First-principles data

compound, space group, case, functional, remark, result, experimental value
PtPdGeSi(100) slab, Pmn21, t_film = 7.2 Å, PET-MAD-S 1.6 (machine-learned potential), -, specific surface energy 1.39 J m⁻², -
Au2Na, Fd-3m, -, r²SCAN, -, D(E) averaged from about 0.4 eV below to about 0.4 eV above E_F 0.252 states/eV per atom, -
NaFeAs, P4/nmm, "(100) surface, 9.7 Å film", LDA, doubtful, electron work function 3.45 eV, "NaFeAs (P4/nmm): work function = 2.45 eV (on the (001) face, by laser photoemission, on a cleaved crystal)"
orthorhombic ZnSb(010) slab, Pbca, t_film = 11.5 Å, GGA-PBEsol, -, average nearest-neighbor distance ⟨d_NN⟩ 2.599 angstrom; slab thickness between the outermost nuclei 9.651 angstrom; closest atom–atom distance 2.545 angstrom, -
PtSSe, P21/m, "sheet, 2 layers", PBE+D3(BJ), -, cleavage energy 0.64 J m⁻², -
HfZrN2, P-6m2, "neutral H interstitial, 36-atom cell, from the pure elements", PET-MAD-S 1.6 (machine-learned potential), -, energy of formation 0.56 eV, -
HgZnSeTe, P3m1, "Sb dopant on a Te site (SbTe), substitution level 1/9", r2SCAN+rVV10, doubtful: it includes the strain energy of another functional's geometry, substitutional energy 0.89 eV, -
Hf2Au, I4/mmm, at a (001) biaxial strain of -0.75%, AM05, -, D(E) averaged from about 0.4 eV below to about 0.4 eV above E_F 0.478 states/eV per atom, -